Calculated properties

## AlBN2 (P3m1), Mg substituting for Al (site 1 of 2), under -2% of biaxial strain in the (0001) plane (on the ordered crystal's own axes), 1 in 8
PET-OMat-S (machine-learned potential) results
substitutional energy: 3.29 eV

## SnGeSeTe (Pm, #6)
DFT (LDA) results
theoretical band gap E$_{g}$: 0.44 eV

## tungsten molybdenum silicide (WMoSi$_{4}$) (Cmmm, #65), (100) slab, slab thickness = 11.4 Å
DFT-r2SCAN results
workfunction: 4.17 eV

## TiW2CN2 (P-6m2), (11-20) surface, 8.6 Å film
DFT-r2SCAN results
DOS within ~0.2 eV of E$_{F}$: 0.497 states/eV per atom

## GeSiO$_{4}$ (P2$_{1}$, #4), (001) slab, slab thickness = 21.1 Å
HSE06@PBE results
theoretical minimum direct band gap: 4.828 eV

## Nb$_{13}$Ta$_{2}$C$_{6}$N$_{9}$ (P1, #1), intermediate pair
DFT-r2SCAN results
shortest Ta–Ta distance: 4.142 Å

## wurtzite cadmium sulfide (P6$_{3}$mc, #186), (10$\bar{1}$0) slab, slab thickness = 10.9 Å
DFT-PBE results
CBM depth below vacuum: 4.52 eV
measured: CdS (P63mc): electron affinity 4.5 eV (approximate value)

## beta-Zr$_{2}$N$_{2}$S
DFT (LDA) results
theoretical largest E$_{g}$ near the Fermi energy: 0.529 eV
theoretical energy separation between the highest filled and lowest empty states: 0.529 eV
measured: Zr2N2S (P63/mmc): optical gap 2.9 eV (film, nanostructure, 99 nm, ellipsometry)

## wurtzite indium antimonide, (11$\bar{2}$0) slab, slab thickness = 4.7 Å
DFT-PBE results
CBM depth below vacuum: 3.59 eV
measured: InSb (F-43m): electron affinity 4.59 eV

## BaSrTi2O6 (P4mm), Zr substituting for Ti (6-fold site), 1 in 6
PBE0 results
theoretical largest E$_{g}$ near the Fermi energy: 4.102 eV
theoretical energy separation between the highest filled and lowest empty states: 4.102 eV
measured: Ba0.5Sr0.5TiO3 (alloy, Pm-3m): optical gap 3.05 eV (film, spin-coated at 5500 rpm on Si(100), annealed 850 C, reflectance Tauc plot)

## Nb$_{2}$SC MAX phase
TPSS results
DOS within ~0.4 eV of E$_{F}$: 0.430 states/eV per atom

## GeSiN$_{2}$O (P2$_{1}$, #4), (100) slab, slab thickness = 14.4 Å
PBE+D3(BJ) results
ionization potential (IP): 6.79 eV